Computed values

DFT-LDA gives ordered Ba0.5Ca0.5HfO3 (I4mm, no. 107) an E_f of -3.63 eV per atom.
DFT (PBE) gives CoPd3Si8 (R-3m, no. 166) an E_f of -0.26 eV per atom.
PET-OMAD-S (machine-learned potential) predicts that As4SeS (P3m1) (remark: doubtful: it includes the strain energy of another functional's geometry) has an E_f of -0.04 eV per atom.
RPBE predicts that cubic ScPb2TaO6 (remark: doubtful: it includes the strain energy of another functional's geometry) has an E_f of -2.21 eV per atom.
PET-OMat-S (machine-learned potential) predicts that LiAuTe (Cmcm, no. 63) (remark: doubtful) has an E_f of -0.46 eV per atom.
DFT (PBEsol) predicts that Al3V3N8 (P-6) has an E_f of -0.96 eV per atom.
DFT (PBEsol) predicts that Mo3Cr3Si2 (R32, no. 155) has an E_f of -0.33 eV per atom.
PBE+D3(BJ) gives PdS2 (P-3m1, no. 164) an E_f of -0.31 eV per atom. In experiments on PdS2 (Pbca), the formation enthalpy is -81 kJ/mol (298 K, thermochemical tables).
DFT (PBE) predicts that ScAl2P3 (P-6m2, no. 187) has an E_f of -0.70 eV per atom.
SevenNet-0 (machine-learned potential) gives KIF2 (R-3m, no. 166) an E_f of -1.80 eV per atom.
MACE-MPA-0 (machine-learned potential) predicts that Sr2TaTiO6 (Fm-3m) has an E_f of -3.20 eV per atom.
LAK gives AlInO3 (R3c, no. 161) (remark: doubtful: it includes the strain energy of another functional's geometry) an E_f of -2.60 eV per atom.
SevenNet-l3i5 (machine-learned potential) predicts that Ta6AuPd (Pm-3, no. 200) has an E_f of -0.07 eV per atom.
rVV10 predicts that OsIrSe4 (P2/m, no. 10) has an E_f of -0.06 eV per atom.
DFT (PBEsol) predicts that Cr2MnB2 (P4/mbm) (remark: not the ground state) has an E_f of -0.49 eV per atom.
MACE-MPA-0 (machine-learned potential) predicts that klockmannite CuSe (P63/mmc, no. 194) has an E_f of -0.13 eV per atom. In the lab, it shows a formation enthalpy of -39.5 kJ/mol (α, 298.15 K, direct synthesis calorimetry).